We ran WC on Be2HgCdS4 [P3m1] (-0.75% uniaxial strain along [0001]) and found that its calculated minimum direct band gap is 0.934 eV.

We ran PBE on FeSr2I6 [Fm-3m] and found that its calculated minimum direct band gap is 0.602 eV.

When perovskite MgKF3 [Pm-3m] (+3% biaxial strain in the (001) plane, other dimensions held) is calculated with r2SCAN, the calculated minimum direct band gap is 8.122 eV.

When Y2O3 [P42/mcm] is calculated with rSCAN, the calculated minimum direct band gap is 0.872 eV. In the lab, Y2O3 (cubic, Ia-3) shows a band gap of 5.6 eV.

We ran HSE06@PBE on α-Si3N4 [P31c] (-0.8% uniaxial strain along [11-20]) and found that its calculated minimum direct band gap is 6.196 eV. In experiments on unstrained Si3N4 (P31c), the optical gap is 5.6 eV (powder, diffuse reflectance edge).

We ran r2SCAN+rVV10 on PtZrSe4 [P2/m] (+3.38% shear strain between [001] and [010]) and found that its calculated minimum direct band gap is 0.757 eV.

We ran HSE06@PBE on MoW2O6 [P3m1] and found that its calculated minimum direct band gap is 1.976 eV.

When GeSiO4 [I41md] is calculated with optB88-vdW, the calculated minimum direct band gap is 2.766 eV.

When ZrSrO3 [I4/mcm] (on the lattice of SrTiO3) is calculated with AM05, the calculated minimum direct band gap is 3.944 eV.

We ran B3LYP on Ga2In3P3As2 [R3m] and found that its calculated minimum direct band gap is 1.095 eV.

When TaGaCd2P4 [Pmm2] (on the lattice of Cd2GaTaAs4) is calculated with PBEsol, the calculated minimum direct band gap is 0.352 eV.

When Al2BiLaO6 [P-3m1] is calculated with PBEsol, the calculated minimum direct band gap is 2.397 eV.

We ran HSE06@PBE on AlGa2N3 [Immm] (-1% uniaxial strain along [100]) and found that its calculated minimum direct band gap is 2.692 eV. Experiment gives AlGa2N3 (alloy, P63mc) a band gap of 4.09 eV (film, photoluminescence peak).

We ran PBEsol on Ti2GeO6 [C222] (+2.4% uniaxial strain along [100]) and found that its calculated minimum direct band gap is 3.726 eV.

When Cd4SSe2Te [Cm] is calculated with AM05, the calculated minimum direct band gap is 0.488 eV.

We ran HSE06@PBE on Zn3CdS4 [P3m1] (+1.2% uniaxial strain along [1-100]) and found that its calculated minimum direct band gap is 2.658 eV. When Cd0.25Zn0.75S (alloy, P63mc) is measured, the band gap is 3.2 eV (film, optical absorption).

We ran MS2 on spinel Ga2ZnO4 [Fd-3m] and found that its calculated minimum direct band gap is 2.481 eV.

When MgHfO3 [P4mm] is calculated with PBEsol, the calculated minimum direct band gap is 2.335 eV.

When an atomically thin sheet of HfS2 (+3% uniaxial strain in its plane, at right angles to a shortest lattice vector) is calculated with HSE06, the calculated minimum direct band gap is 2.740 eV.

When Pb2LiCsCl6 [P4/mmm] (at 3 GPa) is calculated with HSE06@PBE, the calculated minimum direct band gap is 2.793 eV.

When cubic TiBaO3 [Pm-3m] is calculated with HSE06, the calculated minimum direct band gap is 3.288 eV. Experiment gives it a band gap of 3.41 eV (thermal gap from high-temperature equilibrium conductivity (above 600 C), conductivity minimum vs PO2).

We ran HSE06@PBE on MoWS3Se [P3m1] (-1.5% biaxial strain in the (0001) plane) and found that its calculated minimum direct band gap is 2.048 eV.

When monoclinic Mo2ZrO8 [C2/c] (+3% biaxial strain in the (010) plane, other dimensions held) is calculated with HSE06@PBE, the calculated minimum direct band gap is 4.631 eV.

When an atomically thin sheet of MgI2 (+1.6% uniaxial strain in its plane, at right angles to a shortest lattice vector) is calculated with HSE06@PBE, the calculated minimum direct band gap is 5.040 eV.